{"compound": "Re4Fe2PtNi3", "space_group": "P4mm", "method": "vdW-DF-cx", "theoretical band gap [eV]": 0.0}
{"compound": "BaSrZr2O6", "space_group": "Amm2", "system": "-1% biaxial strain parallel to (100)", "method": "HSE06@PBE", "theoretical band gap [eV]": 5.1}
{"compound": "Cu3Sn", "space_group": "P63/mmc", "measured": "Cu3Sn (phase not stated): band gap 0 eV (a metal, no gap)", "method": "optB88-vdW", "theoretical band gap [eV]": 0.0}
{"compound": "Li2O", "space_group": "P42/mnm", "measured": "Li2O (Fm-3m): band gap 8.0 eV", "method": "GGA-PBEsol", "theoretical band gap [eV]": 3.5}
{"compound": "andalusite (Al2SiO5)", "measured": "band gap 9.2 eV (andalusite, 300 K, normal-incidence specular reflectance)", "method": "HSE", "theoretical band gap [eV]": 6.9}
{"compound": "UIn", "space_group": "P4/mmm", "method": "PBEsol+SOC", "theoretical band gap [eV]": 0.0}
{"compound": "Ca2Rh", "space_group": "Pnma", "method": "HSE", "theoretical band gap [eV]": 0.0}
{"compound": "Cd3SeTe2", "space_group": "I-4m2", "method": "HSE", "theoretical band gap [eV]": 1.4}
{"compound": "K2CdSnI6", "space_group": "R3", "system": "-1% biaxial strain parallel to (0001)", "method": "HSE", "theoretical band gap [eV]": 1.9}
{"compound": "Nb2TaSiGe5", "space_group": "C2", "system": "(001) plane strained biaxially by +2.4%, remaining dimensions unchanged", "method": "HSE03+SOC", "theoretical band gap [eV]": 0.0}
{"compound": "Pd7Ni", "space_group": "Fm-3m", "system": "non-spin-polarized", "method": "mBEEF", "theoretical band gap [eV]": 0.0}
{"compound": "C4HN5", "space_group": "P21/c", "system": "+0.5% axial strain in the [100] direction", "method": "evGW0@r2SCAN", "theoretical band gap [eV]": 7.2}
{"compound": "ZrSeTe", "space_group": "I212121", "method": "WC", "theoretical band gap [eV]": 1.1}
{"compound": "TiNb2Ru4Al", "space_group": "R-3m", "system": "(0001) plane strained biaxially by +2%, remaining dimensions unchanged", "method": "r2SCAN+D3(BJ)-ATM", "theoretical band gap [eV]": 0.0}
{"compound": "Ca3ZnTaNbO9", "space_group": "P3m1", "method": "GW (G0W0@r2SCAN)", "theoretical band gap [eV]": 5.1}
{"compound": "CoAuCu2In8", "space_group": "I4/mmm", "method": "HSE", "theoretical band gap [eV]": 0.0}
{"compound": "TiCr2", "space_group": "Fd-3m", "system": "at 16 GPa", "method": "r²SCAN", "theoretical band gap [eV]": 0.0}
{"compound": "TiMoReS6", "space_group": "P3m1", "system": "in the TiMoReSe6 lattice", "method": "r2SCAN+rVV10", "theoretical band gap [eV]": 0.0}
{"compound": "BiNbO4", "space_group": "Cmc21", "system": "+1.5% biaxial strain parallel to (001)", "measured": "unstrained BiNbO4 (phase not stated): band gap 3.5 eV", "method": "r²SCAN", "theoretical band gap [eV]": 2.6}
{"compound": "BaCu2SiSe4", "space_group": "I222", "measured": "BaCu2SiSe4 (P3221): band gap 2.62 eV (powder)", "method": "PBEsol+D3", "theoretical band gap [eV]": 1.0}
{"compound": "CdSe", "space_group": "R3m", "measured": "CdSe (phase not stated): band gap 1.73 eV (bulk macrocrystals)", "method": "r²SCAN", "theoretical band gap [eV]": 1.1}
{"compound": "C20H16Br2", "space_group": "P-1", "system": "-0.75% biaxial strain parallel to (001)", "method": "HISS", "theoretical band gap [eV]": 4.5}
{"compound": "CuAlS2", "space_group": "R-3m", "measured": "CuAlS2 (chalcopyrite, I-42d): band gap 3.5 eV", "method": "DD-r2SCANH+SOC", "theoretical band gap [eV]": 2.9}
{"compound": "YCu3B2", "space_group": "P6/mmm", "method": "HSE", "theoretical band gap [eV]": 0.0}